Simulation summary

| compound | space group | case | method | remark | result | measured |
|---|---|---|---|---|---|---|
| C$_4$H$_5$N$_3$O$_2$ | P1, no. 1 | - | HSE12 | - | computed band gap 3.6 eV | - |
| 2H-tin(IV) sulfide | P$\bar{3}$m1, no. 164 | +2.4% shear strain between [1-100] and [11-20] | TASK | doubtful | hole mass (harmonic mean over directions) 1.700 m_e | - |
| MgPt$_2$Ga | Fm$\bar{3}$m, no. 225 | - | HSE06 | - | computed band gap 0.0 eV | - |
| MgYNO | Pca2$_1$, no. 29 | - | r2SCAN | doubtful | mean electron mass 0.31 m_e | - |
| ZrFeCo4 | F-43m | - | PET-OMat-S (machine-learned potential) | - | energy of formation -0.2 eV/atom | - |
| BaCoNi3O8 | R-3m | - | HSE06 | - | energy of formation -1.3 eV/atom | - |
| SrAgBi | P$\bar{6}$m2, no. 187 | - | PET-MAD-S 1.6 (machine-learned potential) | - | volume 31 Å³/atom | SrAgBi (P63/mmc): volume = 29.10 Å³/atom (diffraction) |
| TiMo$_2$TaO$_8$ | P$\bar{6}$m2, no. 187 | - | r2SCAN+rVV10 | - | density of states within about 0.4 eV of the Fermi level 0.219 states/eV per atom; spin polarisation near the Fermi level -27.23 %; largest spin moment on one atom 0.471 μB | - |
| C$_8$H$_{10}$N$_2$ | P2$_1$/c, no. 14 | at 2 GPa | non-SCC DFTB+LJ (tight binding) | doubtful | hole mass (harmonic mean over directions) 3.840 m_e | - |
| CsCl-type IrAl | - | +3% uniaxial strain along [110] | MS1 | - | mean Fermi velocity 3.656 10⁵ m/s; energy relative to the unstrained cell 12.89 meV/atom; uniaxial stress, positive in tension 9.951 GPa | - |
| Sr$_8$Ir$_4$Fe$_3$Co | R3m, no. 160 | on the lattice of Sr8Ir4CoPt3 | PBEsol | - | density of states within about 0.4 eV of the Fermi level 0.907 states/eV per atom; spin polarisation near the Fermi level -41.06 %; largest spin moment on one atom 2.369 μB | - |
| Pd3CuIn2 | P3m1 | - | SevenNet-0 (machine-learned potential) | - | bulk modulus 94 GPa | - |
| Sc$_2$SnO | P6$_3$/mmc, no. 194 | - | MACE-MPA-0 (machine-learned potential) | - | elastic constant C44 56.68 GPa; Poisson's ratio (Hill average) 0.259; longitudinal speed of sound in a polycrystal 5.490 km/s; transverse speed of sound in a polycrystal 3.132 km/s; elastic Debye temperature 401.8 K | - |
| C$_3$H$_{12}$InN | R3m, no. 160 | - | HSE06+D3(BJ) | - | computed band gap 5.7 eV | - |
| lithium indium telluride | I$\bar{4}$2d, no. 122 | on the lattice of LiGaTe2 | GLLB-SC | - | computed band gap 2.6 eV | unstrained LiInTe2 (tetragonal, I-42d): band gap = 1.5 eV (direct) |
| NbCr$_3$C$_4$ | Pm$\bar{3}$m, no. 221 | - | PET-OMat-S (machine-learned potential) | - | bulk modulus 177 GPa | - |
| SrPb$_4$Se$_4$S | Immm, no. 71 | -1% biaxial strain in the (100) plane | r2SCAN | doubtful | hole mass (harmonic mean over directions) 0.192 m_e | - |
| SnHgZn$_2$S$_4$ | I$\bar{4}$2m, no. 121 | -3% biaxial strain in the (001) plane | HSE06 | - | computed smallest direct gap 2.159 eV; hole mass (harmonic mean over directions) 1.246 m_e; energy relative to the unstrained cell 7.755 meV/atom; mean in-plane stress, positive in tension -1.691 GPa | - |
| Pb$_2$CdS$_2$Se | Imm2, no. 44 | +1.5% shear strain between [001] and [100] | TASK | doubtful | mean electron mass 0.26 m_e | - |
| La$_6$BiSbSe$_6$ | Cm, no. 8 | - | r2SCAN | - | volume 37 Å³/atom | - |
| gallium antimonide | Fm$\bar{3}$m, no. 225 | - | RPA@r2SCAN | - | energy of formation 0.0 eV/atom | GaSb (F-43m): formation enthalpy = -41.8 kJ/mol, or -0.217 eV/atom (298 K) |
| Ag2ZnSiS2Te2 | Fmm2 | - | r2SCAN | - | computed band gap 0.2 eV | - |
| LuIrAl | P-62m | - | r2SCAN | - | lattice constant a 6.926 Å; lattice constant c 3.950 Å; density 11.97 g/cm³; mean distance to the nearest neighbour 2.701 Å; shortest distance from Ir to its first shell of neighbours 2.598 Å; longest distance from Ir to its first shell of neighbours 2.875 Å | - |
| MgHgZn$_3$Se$_5$ | Imm2, no. 44 | - | rSCAN | doubtful: it includes the strain energy of another functional's geometry | energy of formation -0.8 eV/atom | - |
| Zn$_7$S$_5$Se$_2$ | C2/m, no. 12 | - | MACE-MPA-0 (machine-learned potential) | - | lowest optical phonon at the zone centre (negative if imaginary) -59.03 cm⁻¹ | - |
| Mg2Cd2ZnSe5 | Imm2 | - | HSE06 | - | computed band gap 2.4 eV | - |
| MnNb$_2$Se$_6$ | C2/m, no. 12 | - | r2SCAN+rVV10 | not the ground state | volume 22 Å³/atom | - |
| yttrium disulfide | C2/m, no. 12 | on the lattice of LuS2 | HSE06 | - | computed smallest direct gap 3.071 eV; shear modulus (Hill average) 34.62 GPa; Young's modulus (Hill average) 92.09 GPa; Poisson's ratio (Hill average) 0.330; longitudinal speed of sound in a polycrystal 5.923 km/s; transverse speed of sound in a polycrystal 2.983 km/s | - |
| Sr$_2$Cu$_3$O$_5$ | Immm, no. 71 | -2.25% biaxial strain in the (001) plane | r2SCAN-L | - | density of states within about 0.2 eV of the Fermi level 0.399 states/eV per atom | - |
| ZrPt$_6$Ag | P4/mmm, no. 123 | -1.2% biaxial strain in the (001) plane | PBEsol | - | volume 15 Å³/atom | - |
| Zr$_4$SnC$_2$Se | P$\bar{6}$m2, no. 187 | -2.25% biaxial strain in the (0001) plane | SevenNet-l3i5 (machine-learned potential) | - | energy relative to the unstrained cell 13.22 meV/atom; mean in-plane stress, positive in tension -5.627 GPa | - |
| Zn$_2$Ge$_2$PAs$_3$ | P1, no. 1 | P1 order | WC | doubtful: it includes the strain energy of another functional's geometry | energy relative to the C2 order 34.46 meV/atom | - |